Computed values

With PET-OMat-S (machine-learned potential), we obtain for BaSrRhSi (space group R3m) an atomic volume of 33.7 Å³ per atom. Calculations on Hg6Zn4Se2TeS7 (space group Pm) with HSE06 yield a calculated direct band gap of 0.158 eV. With rVV10, we obtain for C6H16ClIN2Zn (space group C2/c) (pressurized to 3 GPa) (remark: without LO-TO splitting) a highest Γ-point phonon frequency of 3113 cm^-1. With r2SCAN+rVV10, we obtain for Hf2VS2Se4 (space group P3m1) (using the Hf2TaS2Se4 cell parameters) a net magnetization of 0.12 Bohr magnetons per atom. With HSE06+BSE, we obtain for fergusonite lutetium orthoniobate (space group C2/c) ([010] axis strained uniaxially by +1%) (remark: doubtful) an electron–hole binding energy of the lowest direct excitonic state of 0.830 eV and a n_BSE(589 nm) of 2.235. With RPA@PBEsol, we obtain for RuRhCo (space group P3m1) (remark: doubtful: it includes the strain energy of another functional's geometry) a formation energy per atom of 0.03 eV/atom. Calculations on MgAl10O16 (space group R3m) with HSE06 yield an atomic volume of 9.3 Å³ per atom. Calculations on PtV2S6 (space group C2/m) with rVV10 yield a lowest zone-center optical phonon frequency (negative if imaginary) of 76.34 cm^-1. Calculations on Hf6NO (space group P3) with HSE06 yield a calculated E_gap of 0.00 eV. With TASK, we obtain for Cd4MgS5 (space group I-4m2) a hole effective mass (harmonic mean over directions) of 0.558 m_0. When C4H8Cl2N8Zn (P21/c) at ambient pressure is measured, the volume is 12.12 Å³/atom (293 K, diffraction). Calculations on C4H8Cl2N8Zn (space group P2_1/c) (pressurized to 3 GPa) with r2SCAN+D3(BJ) yield an atomic volume of 10.0 Å³ per atom. With SCAN, we obtain for Tl2SeCl4Br2 (space group I4/mmm) (+1.5% (001) biaxial strain) an electron band mass of 0.57 m_0. With PBEsol, we obtain for PbZn6S7 (space group R3m) an electron band mass of 0.99 m_0. With r2SCAN0, we obtain for carbon dioxide (space group Pbcn) (-2.25% (100) biaxial strain) a calculated direct band gap of 9.499 eV. Calculations on InGaAlTe3 (space group Cm) with vdW-DF3-opt2 (remark: doubtful: it includes the strain energy of another functional's geometry) yield a formation energy per atom of -0.33 eV/atom. With r²SCAN, we obtain for InFeTiO5 (space group P-1) a net magnetization of 0.00 Bohr magnetons per atom.